compound; space group; case; observed; theory; computed band gap [eV]
Mn2Pd5Cu; I4/mmm; -; -; r²SCAN; 0.0
In2AlN3; Cmc2_1; -; -; HSE; 2.1
Mg2ZnSeS2; Cmc21; -; -; HSE06+D3; 4.0
LiCaSb; Pnma; -; -; HSE; 1.2
La4O4Se3; Amm2; -; band gap = 1.89 eV (diffuse reflectance); HSE; 2.0
HfZrN; P-3m1; -; -; r²SCAN; 0.0
HgGaSbTe; P222_1; -; -; HSE; 0.0
SrTa2Ir2; I4/mmm; -; -; r²SCAN; 0.0
Sc2Zr3C4; C2/m; -; -; GGA-PBEsol; 0.0
HgCd2Te3; Cc; -; -; G0W0 with spin-orbit coupling; 0.8
La32N31Se; Pm-3m; -; -; r²SCAN; 0.0
Na2W2O7; Cmc21; -; -; r2SCAN+rVV10; 2.6
BiCd4O(BO3)3; Cm; -; -; HSE; 3.6
Ba3GaN3; P6_3/m; start: r²SCAN; -; GW (G₀W₀@r2SCAN); 1.0
rocksalt barium oxide; -; -; band gap = 4.0 eV (rocksalt); r²SCAN; 2.4
Zr3SiO8; I-42m; -; -; HSE; 5.7